Q: What does PBE0@PBE give for a neutral selenium-on-tellurium antisite defect (Se_Te) (site 5 of 6) in Mo₃Se₂Te₆W (space group #156) (supercell size: 36 atoms)?
A: The computed largest spacing between adjacent energy levels near the Fermi level is 1.601 eV and the computed E_gap (HOMO-LUMO) is 1.601 eV.

Q: What does r2SCAN give for Al₂GaN₃ (space group #3)?
A: The lattice parameter a is 4.414 Å, the b-axis length is 4.409 Å and the lattice parameter c is 6.978 Å.

Q: What does PET-OMAD-S+D3(BJ) (machine-learned potential) give for a sheet of MgZnCl4 (space group C2/m) (2 layers)?
A: The cleavage energy Ecl is 0.30 J m⁻².

Task: estimate the PBE+D3(BJ) result for GeS2 (space group Ibam).
Answer: cell volume per atom 25.3 Å³ per atom
When GeS2 (I-42d) is measured, the volume is 22.88 Å³/atom (diffraction).

Q: What does LDA give for a (111)-oriented film of AuIn₂ (roughly 11 angstroms thick)?
A: The workfunction is 4.38 eV.

Q: What does LDA give for a substitutional germanium impurity at the silicon site (Ge_Si) in alpha-ThSi2-type LaSi₂ (1-in-20 replacement)?
A: The DOS near EF (about ±0.4 eV) is 0.500 states/eV per atom.

Q: What does PET-OMat-S (machine-learned potential) give for PtSe₄Sn (space group #10) (remark: doubtful: it includes the strain energy of another functional's geometry)?
A: The formation energy from the elements is -0.37 eV atom⁻¹.

Q: What does revPBE give for the (111) surface of Ru (space group Fm-3m) (19.8 Å film)?
A: The DOS near EF (about ±0.2 eV) is 1.248 states/eV per atom.

Task: estimate the MACE-MPA-0 (machine-learned potential) result for ordered Zn₀.₇₅Hg₀.₂₅Te (space group #215).
Answer: bulk elastic modulus 42 GPa

Q: What does LDA give for a neutral silicon-site vacancy (V_Si) in ordered Si₀.₅Ge₀.₂₅Sn₀.₂₅ (space group #115) (+2.4% biaxial strain in the (001) plane, 32-atom supercell)?
A: The average outward movement of the atoms coordinating the defect site is -0.225 Å and the maximum atomic displacement in the host lattice is 0.363 Å.

Task: estimate the HSE06@PBE result for YIn2AlO6 (space group R3).
Answer: computed bandgap energy 3.90 eV

Task: estimate the LDA result for IrNiSi₂ (space group #31) (remark: doubtful: it includes the strain energy of another functional's geometry).
Answer: formation energy from the elements -0.66 eV atom⁻¹

Q: What does PBEsol give for a substitutional lithium impurity at the silicon site (Li_Si) (next to 2 Ge and 2 Si) in CGeSi₂ (space group #25) (1-in-16 replacement)?
A: The substitution energy is -1.27 eV.

Task: estimate the PBE+D3(BJ) result for Sn3ZnO4 (space group I4mm).
Answer: lattice parameter a 5.442 Å and lattice parameter c 9.213 Å

Q: What does HSE06@PBE give for the thortveitite-type In₂O₇Si₂ (110) surface (5.2 Å thick layer)?
A: The CBM depth below vacuum is 4.77 eV.

Q: What does PET-OMat-S (machine-learned potential) give for the monoclinic CoGe (100) surface (space group #12) (5.7 Å thick layer)?
A: The γ_surf is 1.66 J m⁻².